Computed values

## cubic Cs<sub>2</sub>RbYF<sub>6</sub> (Fm-3m)
PBE0@PBE results
calculated band gap: 9.53 eV

## C14 ScFe<sub>2</sub>, nonmagnetic calculation
r²SCAN results
density of states within about 0.4 eV of the Fermi level: 1.422 states/eV per atom

## orthorhombic KTlTe (Pnma)
PBEsol results
volume: 35.9 Å³/atom

## orthorhombic B<sub>4</sub>AsSb<sub>3</sub> (Amm2)
HSE06 results
calculated band gap: 1.24 eV

## tetragonal BaSnHf<sub>2</sub>O<sub>6</sub> (P4/mmm)
PBEsol results
remark: without LO-TO splitting
highest zone-center phonon: 771 cm-1

## HfOHCl (Pmm2)
MS2 results
density of states within about 0.2 eV of the Fermi level: 0.510 states/eV per atom
mean Fermi velocity: 2.802 10⁵ m/s

## trigonal MoReS<sub>2</sub>Se<sub>2</sub> (P3m1)
PBE results
density of states within about 0.2 eV of the Fermi level: 0.480 states/eV per atom

## rhombohedral Ga<sub>3</sub>Sb<sub>2</sub>P<sub>5</sub> (R3m)
LDA results
formation energy: -0.13 eV/atom

## monoclinic Bi<sub>2</sub>Pd, initial structure: P-1
PBE+D3(BJ) results
volume: 24.8 Å³/atom
experiment: volume 24.95 Å³/atom (diffraction)

## monoclinic Sc<sub>2</sub>GaAlN<sub>4</sub> (Cm)
PBE results
volume: 10.4 Å³/atom

## orthorhombic Sc<sub>3</sub>CoC<sub>4</sub> (Immm)
PBE results
formation energy: -0.52 eV/atom

## ScSbSe<sub>2</sub>Te, two-dimensional structure
WC results
remark: without LO-TO splitting
highest zone-center phonon: 260 cm-1

## orthorhombic Ba<sub>2</sub>AsTaO<sub>6</sub> (Pmm2)
PBEsol results
density: 7.392 g/cm³
mean distance to the nearest neighbour: 2.108 Å
lattice constant a: 4.073 Å
lattice constant b: 8.349 Å
lattice constant c: 4.139 Å
mean distance from the As site to its 5 nearest neighbours: 2.064 Å

## WTiV2O8 (Pm), +1.8% shear strain between [010] and [001]
r²SCAN results
density of states within about 0.4 eV of the Fermi level: 0.296 states/eV per atom
spin polarisation near the Fermi level: 79.98 %
largest spin moment on one atom: 1.637 μB

## cubic CuRh<sub>2</sub>Se<sub>4</sub> (Fd-3m), 20 GPa
r²SCAN results
calculated band gap: 0.00 eV
experiment: CuRh2Se4 (spinel, Fd-3m) at ambient pressure: band gap 0 eV (a metal, no gap)

## trigonal Na<sub>2</sub>Li<sub>2</sub>TeSe<sub>3</sub> (P3m1), 1.5 GPa
PBE+D3(BJ) results
volume: 21.9 Å³/atom

## tetragonal La<sub>2</sub>RuAlO<sub>6</sub> (I4/m), -1.2% [001] uniaxial strain
PBE results
magnetic moment: 0.10 μB/atom

## cubic K<sub>2</sub>SeBr<sub>6</sub> (potassium hexabromoselenate) (Fm-3m)
GLLB-SC results
calculated smallest direct gap: 3.259 eV

## rhombohedral Si<sub>2</sub>GeSn (R3m)
r²SCAN results
remark: doubtful: the gap is so narrow that the bands may be crossed or inverted
calculated band gap: 0.13 eV

## orthorhombic LiHS (lithium hydrogen sulfide) (Ama2), sheared by +4.5% between the [001] and [010] axes
GW (G₀W₀@PBE) results
calculated band gap: 5.78 eV

## CaZnGeSb2 (P-6m2), on the lattice of CaZnGeAs2
rev-vdW-DF2 results
density of states within about 0.2 eV of the Fermi level: 0.339 states/eV per atom

## SnCdS2 (P4/mmm)
PBE results
formation energy: -0.44 eV/atom

## orthorhombic TiZr<sub>2</sub>O<sub>6</sub> (Immm)
HSE06 results
calculated band gap: 3.27 eV

## Y2Sc4AlN7 (Imm2), +2% uniaxial strain along [100]
PBE results
energy relative to the unstrained cell: 4.944 meV/atom
uniaxial stress, positive in tension: 6.570 GPa